First-principles data

At the PBE level, SiC (P3m1) (under biaxial strain of -1.5% in the (0001) plane) shows a cell parameter a of 3.048 Å, a unit cell dimension c of 12.70 Å, a mass density of 3.259 g/cc, an average nearest-neighbor distance ⟨d_NN⟩ of 1.873 Å, a d_min(Si–first shell) of 1.873 Å and a distance from Si to its farthest first-shell neighbor of 1.899 Å. Experimentally, unstrained SiC (phase not stated) has a density of 3.217 g/cm³ (298 K). At the PBE level, a nanosheet of SnZrTe4 (in-plane ε_xx = ε_yy = +1%) shows a density of states N(E) averaged over approximately E_F ± 0.2 eV of 0.356 states/eV per atom, a ΔE vs. the undeformed cell of 1.292 meV atom⁻¹ and an average in-plane stress σ_2D (+ tensile, − compressive) of 0.505 N/m. At the PET-OMat-S (machine-learned potential) level, a sheet of MoSSe (-1.5% biaxial strain in its plane) shows a lowest optical-branch frequency at the BZ center (negative for an imaginary mode) of 130.4 cm-1. According to PET-OMat-S (machine-learned potential), ThGa2 (P6/mmm) has a volume per atom of 22.4 A^3/atom. In experiments on it, the volume is 22.17 Å³/atom (diffraction). According to PBEsol, AlVC2 (P3m1) (under biaxial strain of -1% in the (0001) plane) has an ε_⊥ (normal to the (0001) plane) of 0.591 %. According to r2SCAN, a nanosheet of SnSe2 (in-plane uniaxial ε = +2.4%, ⊥ shortest lattice translation, other dimensions kept constant) has an electron affinity (EA) of 5.43 eV. At the PBE level, Ti2WNiSi4 (Pm) (+2.4% biaxial strain parallel to (001), zero out-of-plane strain) shows a density of states N(E) averaged over approximately E_F ± 0.2 eV of 0.524 states/eV per atom. At the LDA level, HP3-SiS2 (remark: without LO-TO splitting) shows a highest optical phonon frequency at Γ of 545 cm-1. Experiment gives SiS2 (bulk chain structure of edge-sharing tetrahedra, Ibam) a highest zone-centre phonon of 630 cm⁻¹ (Raman). At the PET-OMat-S (machine-learned potential) level, Hf4NbN5 (Immm) shows a formation energy per atom of -1.65 eV per atom. According to LDA, a sheet of Bi5SbTe9 has a calculated minimum direct band gap of 1.115 eV. According to PBEsol, MgNd (P4/mmm) (under biaxial strain of -2% in the (001) plane) has a cell parameter a of 3.752 Å, a unit cell dimension c of 4.094 Å, a mass density of 4.856 g/cc, an average nearest-neighbor distance ⟨d_NN⟩ of 3.351 Å, a d_min(Mg–first shell) of 3.351 Å and a distance from Mg to its farthest first-shell neighbor of 3.351 Å. At the PBEsol level, TiMoC2 (P4/mmm) shows a lowest optical-branch frequency at the BZ center (negative for an imaginary mode) of 237.5 cm-1.